Calculated properties

When β-silver aluminate (biaxial ε<sub>∥</sub> = -2.4%, (010) plane) is calculated with DFT-PBEsol, the lowest zone-center optical phonon frequency (negative if imaginary) is 46.88 1/cm.
When cubic HfRh<sub>3</sub> (Pm-3m) (biaxial ε<sub>∥</sub> = -2.4%, (001) plane) is calculated with DFT-PBEsol, the near-Fermi-level density of states (DOS, window half-width ≈ 0.2 eV) is 0.883 states/eV per atom, the average band velocity magnitude at E<sub>F</sub> is 4.385 10⁵ m/s, the strain-induced change in total energy is 20.69 meV per atom and the mean in-plane stress (negative in compression) is -9.616 GPa.
We ran RPBE on rhombohedral FePt<sub>2</sub>Ni<sub>4</sub> (R-3m) and found that its near-Fermi-level density of states (DOS, window half-width ≈ 0.2 eV) is 1.355 states/eV per atom, its spin polarization P close to the Fermi level is -72.01 % and its maximum spin magnetic moment on a single atom is 2.898 μ_B.
We ran revPBE+D3(BJ) on a freestanding sheet of bismuth(III) selenide (Bi<sub>2</sub>Se<sub>3</sub>) and found that its mean in-plane stiffness (2D Young's modulus) is 65.56 N/m.
When tetragonal BaFeCoAs<sub>2</sub> (I-4m2) (biaxial ε<sub>∥</sub> = +1.2%, (100) plane) is calculated with MACE-MPA-0 (machine-learned potential), the strain-induced change in total energy is 2.510 meV per atom and the mean in-plane stress (negative in compression) is 1.698 GPa.
We ran PBE+D3(BJ) on monoclinic WZrS<sub>2</sub>Te<sub>2</sub> (Pm) (uniaxial strain ∥ [010]: +2.4%) and found that its atomic volume is 23.7 Å3/atom.
When orthorhombic LiCuS<sub>2</sub> (Pnnm) (biaxial ε<sub>∥</sub> = -1.5%, (010) plane) is calculated with vdW-DF2, the atomic volume is 18.1 Å3/atom.
When tetragonal lutetium oxyiodide (LuOI) (P4/nmm) is calculated with PBE+D3(BJ), the crystallographic density D<sub>x</sub> is 7.963 g/cm³, the mean nearest-neighbour (NN) spacing is 2.556 angstrom, the lattice constant a is 3.825 angstrom, the lattice parameter c is 9.060 angstrom and the average nearest-neighbor distance at the 4-coordinate Lu site is 2.184 angstrom. In the lab, it shows a = 3.858, c = 9.189 Å (293 K, diffraction).
We ran DFT (LDA) on trigonal InGa<sub>3</sub>P<sub>3</sub>As (P3m1) and found that its theoretical VBM–CBM gap is 0.65 eV.
When cubic Na<sub>3</sub>SI (Pm-3m) is calculated with PBE+D3(BJ), the hole eff. mass (directional harmonic avg.) is 0.930 mₑ.
When trigonal MoVSeTe<sub>3</sub> (P3m1) is calculated with DFT (LDA), the near-Fermi-level density of states (DOS, window half-width ≈ 0.2 eV) is 0.397 states/eV per atom, the spin polarization P close to the Fermi level is -35.67 % and the maximum spin magnetic moment on a single atom is 0.697 μ_B.
We ran RPBE on rhombohedral K<sub>2</sub>AlBZrO<sub>6</sub> (R3m) and found that its atomic volume is 15.4 Å3/atom.
We ran DFT-PBE on cubic manganese nickel nitride (Mn<sub>3</sub>NiN) (Pm-3m) (remark: doubtful) and found that its atomic volume is 11.3 Å3/atom. In the lab, it shows a volume of 11.74 Å³/atom (diffraction).
We ran DFT-PBE on HfMoN2 (P-3m1) (+1.5% biaxial strain in the (0001) plane) and found that its strain-induced change in total energy is 7.262 meV per atom and its mean in-plane stress (negative in compression) is 7.227 GPa.
We ran revPBE on cubic bismuth ferrite (BiFeO<sub>3</sub>) (Pm-3m) and found that its magnetization M is 0.69 μB/atom. In experiments on BiFeO3 (perovskite), the saturation moment per atom is 0.01 μB (in a saturating field, 5 K, weak ferromagnetism of canted antiferromagnet, epitaxial film, SQUID magnetometry).
When Cd4Hg2SeS5 (P3m1) (+4.5% biaxial strain in the (11-20) plane, other dimensions held) is calculated with DFT-r2SCAN, the theoretical minimum vertical band gap is 0.325 eV.
When trigonal cesium hexafluorotitanate (Cs<sub>2</sub>TiF<sub>6</sub>) (P-3m1) (uniaxial strain ∥ [1-100]: -2.4%) is calculated with DFT-r2SCAN, the strain-induced change in total energy is 1.406 meV per atom and the uniaxial stress σ (positive in tension) is -0.865 GPa.
We ran PBE+D3 on tetragonal Ag<sub>2</sub>PbSnSe<sub>4</sub> (I-4) (remark: doubtful: it includes the strain energy of another functional's geometry) and found that its heat of formation is -0.27 eV atom⁻¹.
When rock-salt strontium oxide (uniaxial [001] strain of +2%, laterally clamped) is calculated with GW (G0W0@PBE), the theoretical minimum vertical band gap is 5.018 eV. When unstrained SrO (NaCl structure, Fm-3m) is measured, the smallest direct gap is 5.79 eV (2 K, at X).
When wurtzite MgO (P63mc) (+1% biaxial strain in the (10-10) plane) is calculated with rigid-ion Morse (force field) (remark: without LO-TO splitting), the ω<sub>max</sub>(Γ) is 609 1/cm. In experiments on unstrained MgO (rocksalt, Fm-3m), the highest zone-centre phonon is 396.5 cm⁻¹ (single crystal, 295 K, infrared reflectance).
When CaPbHf2O6 (P4/mmm) is calculated with DFT-PBE, the theoretical minimum vertical band gap is 3.008 eV.
When monoclinic Zn<sub>2</sub>SiGeP<sub>4</sub> (Pc) is calculated with DFT-r2SCAN, the crystallographic density D<sub>x</sub> is 3.803 g/cm³, the mean nearest-neighbour (NN) spacing is 2.284 angstrom, the lattice constant a is 6.250 angstrom, the b lattice parameter is 6.517 angstrom, the lattice parameter c is 9.851 angstrom and the β (conventional cell) is 129.3 °.
When cubic AlMoCo<sub>4</sub> (F-43m) is calculated with EAM (force field), the polycrystalline shear modulus in the Voigt-Reuss-Hill approximation is 59.40 GPa, the isotropic Young's modulus in the Voigt–Reuss–Hill (VRH) scheme is 156.5 GPa, the stiffness matrix element C11 is 203.4 GPa, the stiffness matrix element C12 is 112.2 GPa and the stiffness matrix element C44 is 70.88 GPa.
When tetragonal AuTlSe<sub>2</sub> (I-4m2) (biaxial ε<sub>∥</sub> = +1%, (001) plane) is calculated with DFT-r2SCAN, the atomic volume is 26.1 Å3/atom.
We ran rev-vdW-DF2 on rhombohedral manganese phosphorus triselenide (MnPSe<sub>3</sub>) (R-3) (+3% shear deformation between [11-20] and [1-100]) (remark: doubtful) and found that its electron effective mass is 2.05 mₑ.
We ran PBE+D3(BJ) on 1T-hafnium disulfide and found that its heat of formation is -1.70 eV atom⁻¹.
When TaMo3N4 (R-3m) is calculated with DFT-PBEsol, the theoretical VBM–CBM gap is 0.00 eV.
When TaNbVN3 (Amm2) is calculated with SevenNet-0 (machine-learned potential), the heat of formation is -0.94 eV atom⁻¹.
We ran DFT-PBEsol on trigonal Cs<sub>2</sub>SnSiO<sub>4</sub> (P-3m1) and found that its atomic volume is 16.3 Å3/atom.
We ran LAK on Ni2AgInBi (P3m1) and found that its near-Fermi-level density of states (DOS, window half-width ≈ 0.2 eV) is 0.343 states/eV per atom.
We ran DFT-PBE on RuO2 (P42/mnm) and found that its density of states at the Fermi energy is 0.566 states/eV per atom.
When NiPt (R-3m) (+3% shear strain between [0001] and [11-20]) is calculated with MEAM (force field), the strain-induced change in total energy is 2.703 meV per atom and the σ<sub>shear</sub> is 2.188 GPa.